r²SCAN run on PbS2 in P4/nmm, on the lattice of NpS2 finished: near-Fermi-level density of states (DOS, window half-width ≈ 0.2 eV) = 0.724 states/eV per atom
HISS+SOC run on Zr4MoHfN6 in Pm, -1.2% uniaxial strain along [001] finished: theoretical Eg = 0.00 eV
DFT-LDA run on C4H2N4S4 in C2/c finished: directionally averaged hole effective mass (harmonic mean) = 3.013 m_0
B3PW91 run on Ca4H6BrCl in C2/m, -1.5% uniaxial strain along [010] finished: theoretical direct band gap = 3.226 eV
GGA-PBEsol run on Ni2Mo5 in C2/m finished: enthalpy of formation = 0.19 eV/atom
rVV10 run on CS14 in R-3m, at 1.5 GPa finished: directionally averaged hole effective mass (harmonic mean) = 3.160 m_0
r²SCAN run on RbNiO6I in P312 finished: volume per atom = 15.3 Å³ per atom
PET-OMat-S (machine-learned potential) run on Cu4AgPt2Ru in R-3m, +0.5% biaxial strain in the (11-20) plane finished: E_strained − E_unstrained = 0.603 meV/atom, avg. in-plane stress (+ = tension) = 1.394 GPa
r²SCAN run on Li2GeTe3 in Cm, Cm order finished: directionally averaged hole effective mass (harmonic mean) = 0.265 m_0, maximum phonon frequency at Γ (simulation cell) = 377.1 1/cm, energy relative to the Imm2 ordering = 75.81 meV/atom
r²SCAN run on Hf2OCl5 in I4/mmm finished: volume per atom = 27.3 Å³ per atom
vdW-DF run on MnCaBaO4 in I4mm (remark: doubtful) finished: CBM effective mass = 0.41 m_0
rVV10 run on C17Fe5PtO16 in P-1 finished: incompressibility = 12 GPa
GGA-PBEsol run on BiNbTi2Zr4 in Amm2 finished: volume per atom = 20.4 Å³ per atom
r²SCAN run on Au4NbCd3 in P4/mmm finished: lowest q = 0 optical phonon frequency ν_opt (minus sign if imaginary) = 32.17 1/cm
PBEsol+SOC run on UCu2P2 in P-3m1, +2.25% biaxial strain in the (10-10) plane, other dimensions held finished: near-Fermi-level density of states (DOS, window half-width ≈ 0.2 eV) = 0.973 states/eV per atom, largest local magnetic moment (spin contribution) = 1.703 μB, magnitude of the largest atomic orbital magnetic moment = 1.985 μB [experiment: unstrained UCu2P2 (P-3m1): ordered moment 2 μB (for U)]
BEEF-vdW run on CoFe3 in P2/m (remark: without LO-TO splitting) finished: highest optical phonon frequency at Γ = 304 1/cm
HSE run on MnMgSi in P4/nmm, +1.2% uniaxial strain along [001] finished: magnetization M = 1.08 μB per atom
optB88-vdW run on NiMo2Ti in R-3m finished: theoretical Eg = 0.00 eV
r²SCAN run on μ-Nb6Co7 in R-3m, at 20 GPa finished: volume per atom = 12.5 Å³ per atom
RPA@r2SCAN run on Nb5W2 in R-3m finished: enthalpy of formation = -0.02 eV/atom
SCAN+rVV10 run on Se in R-3m, at 1.5 GPa finished: volume per atom = 24.6 Å³ per atom [experiment: Se (P21/c) at ambient pressure: volume 29.25 Å³/atom (150 K, diffraction)]
GGA-PBEsol run on Sr2CuP2O8 in C2/m finished: strong-absorption onset (α = 10 μm⁻¹) = 6.308 eV, power reflection coefficient at 589 nm = 11.54 %, n(589 nm) = 1.937, optical extinction coefficient at a wavelength of 589 nm = 0.364, n(193 nm) = 2.106, optical extinction coefficient at a wavelength of 193 nm = 0.187
HSE12s run on cubic antiperovskite Ca3GeO in Pm-3m, +3% biaxial strain in the (001) plane finished: theoretical direct band gap = 0.241 eV [experiment: Ca3GeO (Imma): optical gap 0.8 eV (from a Tauc plot for a direct gap, at room temperature, by diffuse reflectance, on a pressed powder)]
DFT-LDA run on CrNaSe2 in P-3m1 finished: magnetization M = 0.75 μB per atom [experiment: CrNaSe2 (R-3m): saturation moment per atom 0.75 μB (single crystal, in a saturating field, 2 K, SQUID magnetometry)]